Computed values

LDA (VWN) predicts that TlRuSr₂O₆ (Fm-3m, No. 225) (remark: not the ground state) has a largest single-site spin moment (m_max) of 1.675 Bohr magnetons.
DFT-HSE06 predicts that Mn₂Cd₃SeTe₄ (I-4m2, No. 119) (on the lattice of Cd3Zn2SeTe4) has a largest single-site spin moment (m_max) of 4.514 Bohr magnetons.
r2SCAN+D3(BJ)-ATM predicts that La6IrO12 (R-3) (+2.4% uniaxial strain along [0001], other dimensions held) has a largest single-site spin moment (m_max) of 1.405 Bohr magnetons, a strain energy per atom of 5.637 meV/atom and an applied uniaxial stress (σ > 0 for tension) of 4.515 GPa.
As measured, CeAgGe (P63mc) has an ordered moment of 1.6 μB (for Ce, neutron powder diffraction). rev-vdW-DF2 gives CeAgGe (P63mc) a largest single-site spin moment (m_max) of 0.864 Bohr magnetons.
rVV10 gives ZnVBr₄ (C2/m, No. 12) (on the lattice of VCdBr4) a largest single-site spin moment (m_max) of 2.623 Bohr magnetons.
Experiment gives MnBa2TeO6 (Fm-3m) an ordered moment of 4.34 μB (for Mn, 2.1 K, neutron powder diffraction). DFT-HSE06 predicts that MnBa₂TeO₆ (Fm-3m, No. 225) (remark: not the ground state) has a largest single-site spin moment (m_max) of 4.438 Bohr magnetons.
r2SCAN+rVV10 predicts that CuAcTeO₆ (P312, No. 149) (+3.6% shear strain between [11-20] and [0001]) has a largest single-site spin moment (m_max) of 1.035 Bohr magnetons, a strain energy per atom of 3.534 meV/atom and a shear component of the stress tensor of 2.322 GPa.
PBEsol+U predicts that Cu2MnZrS4 (Fmm2) has a largest single-site spin moment (m_max) of 4.398 Bohr magnetons.
HSE12 gives Mg2VO3 (C2/m) a largest single-site spin moment (m_max) of 2.373 Bohr magnetons.
DFT-HSE06 predicts that NiCoLa₂O₆ (R-3, No. 148) has a largest single-site spin moment (m_max) of 1.653 Bohr magnetons.
DFT-HSE06 predicts that NbMnSc₂O₇ (Cm, No. 8) has a largest single-site spin moment (m_max) of 3.335 Bohr magnetons.
sX-LDA predicts that Tl2VF6 (Fm-3m) (+1.6% uniaxial strain along [111]) has a largest single-site spin moment (m_max) of 1.036 Bohr magnetons.
DFT-r2SCAN predicts that Bi₂CeLi₃ (P-3m1, No. 164) (+0.75% biaxial strain in the (10-10) plane) has a largest single-site spin moment (m_max) of 1.058 Bohr magnetons, a strain energy per atom of 0.707 meV/atom and an average of the two in-plane principal stresses (tension taken as positive) of 0.616 GPa.
DFT-HSE06 predicts that GaAlMnTi (I4/mmm, No. 139) has a largest single-site spin moment (m_max) of 4.208 Bohr magnetons.
PBEsol+SOC predicts that CuSrO₆I (P312, No. 149) has a largest single-site spin moment (m_max) of 0.874 Bohr magnetons and a highest atom-resolved orbital moment mL in absolute value of 0.074 Bohr magnetons.
Measurements on CrF3 (R-3c) find an ordered moment of 3 μB (rhombohedral VF3 type, for Cr, neutron diffraction). LAK gives CrF₃ (R-3c, No. 167) a largest single-site spin moment (m_max) of 2.840 Bohr magnetons.